Computed values

According to HSE06, La2Mo4O15 in P21/c (+1% biaxial strain in the (001) plane) has a calculated minimum direct band gap of 4.744 eV.
At the r2SCAN level, ordered Al1.5Ga0.5Se3 in Cm, No. 8 (biaxially strained by -1.5% in the (001) plane) shows a calculated minimum direct band gap of 2.336 eV.
At the mBJ level, Pb3CdSe4 in I4/mmm (at 2 GPa) shows a calculated minimum direct band gap of 0.749 eV.
At the evGW@r2SCAN level, InB6As7 in R3, No. 146 shows a calculated minimum direct band gap of 2.878 eV.
At the HSE06+D3 level, C2H8ClNOGe in P-1 (at 3 GPa) shows a calculated minimum direct band gap of 5.600 eV.
At the HSE06 level, Ga3AlAs3Sb in R3m, No. 160 (biaxially strained by -2.4% in the (0001) plane) shows a calculated minimum direct band gap of 0.719 eV, a strain energy per atom of 14.83 meV per atom and a mean in-plane stress σ∥ (positive = tensile) of -4.199 GPa.
At the rev-vdW-DF2 level, ordered Hf0.5Zr0.5Se2 in P2/m, No. 10 shows a calculated minimum direct band gap of 0.447 eV.
At the DD-RSH-CAM level, C7H5Br2NO2 in P-1, No. 2 (at 2 GPa) shows a calculated minimum direct band gap of 4.975 eV.
At the GW (G0W0 from HSE06) level, B4BiAsSb2 in Amm2, No. 38 (biaxially strained by +1.6% in the (001) plane) shows a calculated minimum direct band gap of 0.925 eV and a median of the energy distribution of optical transitions of 5.233 eV.
According to HSE06, Al5NPAs3 in R3m, No. 160 (at 1.5 GPa) has a calculated minimum direct band gap of 0.623 eV.
According to rev-vdW-DF2, C12H14Cl2N2O8 in P-1, No. 2 (at 4.5 GPa) has a calculated minimum direct band gap of 3.298 eV.
At the HSE06 level, strontium nickelate in P63mc, No. 186 (biaxially strained by -1.5% in the (11-20) plane) shows a calculated minimum direct band gap of 3.209 eV, a strain energy per atom of 3.923 meV per atom and a mean in-plane stress σ∥ (positive = tensile) of -3.282 GPa.
According to PBEsol, SrMoO4 in C2/c (on the lattice of HgMoO4) has a calculated minimum direct band gap of 3.067 eV.
According to rVV10, C4H4GaI3N2 in P-1, No. 2 ((010) in-plane biaxial strain of -3.6%, no out-of-plane cell relaxation) has a calculated minimum direct band gap of 2.027 eV.
According to r2SCAN+D3(BJ), AlGeS3 in P-31m (on the lattice of InGeS3) has a calculated minimum direct band gap of 1.992 eV.
At the HSE06 level, ordered Sn0.5Si0.5O2 in P312, No. 149 (biaxially strained by +3% in the (0001) plane) shows a calculated minimum direct band gap of 3.843 eV.
According to HSE06, bismuth dioxide in C2/c, No. 15 has a calculated minimum direct band gap of 2.636 eV. As measured, it has an optical gap of 2.0 eV (at an unstated temperature).
At the LAK level, silicon diselenide in Ibam, No. 72 shows a calculated minimum direct band gap of 2.710 eV.
At the r2SCAN level, BeZn3Se4 in P-43m, No. 215 (uniaxial strain ∥ [001]: -1.5%) shows a calculated minimum direct band gap of 2.449 eV.
According to HSE06, Sc6InGaN8 in C2, No. 5 has a calculated minimum direct band gap of 2.054 eV.
According to HSE06+D3(BJ), C2As2F12N2Te4 in P21/c, No. 14 (at 4 GPa) has a calculated minimum direct band gap of 1.991 eV.
At the HSE06 level, ZnPb3Se2Te2 in R3m, No. 160 shows a calculated minimum direct band gap of 1.392 eV.
According to HSE12s, Hf3SSe3Te2 in Cm, No. 8 has a calculated minimum direct band gap of 0.676 eV.
At the DD-r2SCANH level, C8H6I4 in P-1, No. 2 shows a calculated minimum direct band gap of 4.340 eV.